How well do first-principles methods describe NaMo2O2(PO4)(P2O7) (P21/c)?

### Volume
| source | value | notes |
|---|---|---|
| r2SCAN+U | 13.13 Å³/atom | calculated |
| experiment | 12.98 Å³/atom | diffraction |